Computed values

formula & symmetry & system & theory & remark & result & observed \\
\hline
rhombohedral antimony & - & - & SCAN & doubtful & electronic DOS in a window of about ±0.2 eV centered on the Fermi energy 0.103 states/eV per atom & - \\
Al$_3$ScLa$_2$O$_9$ & Cmmm & in the unit cell of La$_2$YAl$_3$O$_9$ & LAK & - & calculated electronic band gap 2.60 eV & - \\
MgCdZn2O4 & Cm & -1% biaxial strain in the (001) plane & DFT (PBE) & - & calculated electronic band gap 0.80 eV & - \\
colquiriite LiCAF & - & ε$_{biax}$ = +2% in the (0001) plane & HSE06 hybrid DFT & - & calculated min. direct gap 9.797 eV & unstrained LiCaAlF6 (P-31c): band gap 12.65 eV (single crystal, synchrotron VUV reflection and luminescence excitation spectra) \\
SiSn & Fm$\bar{3}$m & - & LDA (VWN) & doubtful: it includes the strain energy of another functional's geometry & ΔE (vs. R$\bar{3}$m phase) 56.90 meV/atom & - \\
titanium dioxide & P3$_1$21 & +0.5% [0001] uniaxial strain & rSCAN & doubtful & hole effective mass m$_h$* harmonically averaged over directions 1.718 m₀ & unstrained TiO2 (anatase, I41/amd): hole mass 0.8 m_e (298 K) \\
SbSe$_3$ & P4/mmm & - & PET-OMat-S (machine-learned potential) & - & lowest zone-center optical phonon frequency (negative if imaginary) 36.63 cm-1 & - \\
Al$_2$ZnP$_2$I$_2$ & C2 & ε$_{biax}$ = -2% in the (001) plane & HSE06@PBE & - & calculated min. direct gap 2.473 eV & - \\
wurtzite cadmium selenide & - & ε$_{biax}$ = +1.6% in the (0001) plane & DFT-LDA & - & lowest zone-center optical phonon frequency (negative if imaginary) 34.52 cm-1 & - \\
GeSi$_3$ & P3m1 & -1.6% [0001] uniaxial strain & Tersoff (force field) & without LO-TO splitting & highest-frequency Γ mode without LO–TO splitting 523 cm-1 & Si0.75Ge0.25 (diamond-type random alloy, Fd-3m): highest zone-centre phonon 502 cm⁻¹ (film, 300 K, Raman scattering) \\
MgBr2 & - & sheet & DFT (PBEsol) & - & lattice constant a 3.814 Å; nearest-neighbor distance averaged over all atoms 2.666 Å; out-of-plane distance between the outermost atoms 3.007 Å & - \\
InNi$_2$ZrCd & Cmmm & +0.5% [001] uniaxial strain & DFT (PBEsol) & - & distance from Cd to its farthest first-shell neighbor 2.727 Å & - \\